Calculated properties

| Crystal | Space group | System | lab value | Method | Remark | Result |
|---|---|---|---|---|---|---|
| MgZn2O3 | Cmc21 | neutral O vacancy (site 3 of 3), 24-atom cell, from the pure elements | - | PBE+D3(BJ) | doubtful: it includes the strain energy of another functional's geometry | E_f 4.90 eV |
| Sn2PtSSe5 | - | In substituting for Sn (next to 1 S and 5 Se) in a sheet, 25% In | - | r2SCAN | doubtful | work function Φ 6.18 eV |
| orthorhombic Sb2Se3 | Pnma | As substituting for Se (3-fold site), 1 in 24 | - | LDA | doubtful: it includes the strain energy of another functional's geometry | substitution energy 1.12 eV |
| In2GaAs3 (indium gallium arsenide) | - | (11-20)-oriented film, about 11 Å thick ({110} on the underlying cubic axes) | - | PBE | - | computed E_g 0.66 eV |
| CuPt-ordered InGaAs2 | R3m | (11-20) surface, 10.4 Å film | - | HSE06 | - | ionisation energy 5.27 eV |
| alpha-Si3N4 | P31c | neutral Si interstitial, 28-atom cell | undoped Si3N4 (P31c): optical gap = 5.6 eV (powder, diffuse reflectance edge) | AM05 | - | computed max. energy gap near E_F 1.852 eV; computed energy of the lowest unoccupied state relative to the highest occupied state 0.729 eV |
| HfSSe | Cm | neutral vacancy on the selenium sublattice (site 3 of 3), 27-atom cell, from the pure elements | - | LDA | doubtful: it includes the strain energy of another functional's geometry | E_f 3.42 eV |
| Sr2ZrTiO6 (strontium zirconium titanium oxide) | I4/m | (100) facet, 11.2 Å film | - | PET-MAD-S 1.6+D3(BJ) (machine-learned potential) | - | surface energy σ 1.43 J/m2 |
| L10 NiFe | P4/mmm | neutral vacancy on the nickel sublattice, 32-atom cell | - | HSE06 | - | total magnetization of the cell 57.97 μB; maximum spin magnetic moment on a single atom 3.214 μB |
| ZrTi2N3 | Immm | (010) surface, 6.6 Å film | - | LDA | doubtful: it includes the strain energy of another functional's geometry | surface energy σ 1.76 J/m2 |
| In3Al2P5 | Imm2 | - | - | SevenNet-0 (machine-learned potential) | - | formation energy -0.38 eV atom⁻¹ |
| NbW | Cmmm | (100) surface, 11.2 Å film | - | PBE | doubtful: it includes the strain energy of another functional's geometry | surface energy σ 3.34 J/m2 |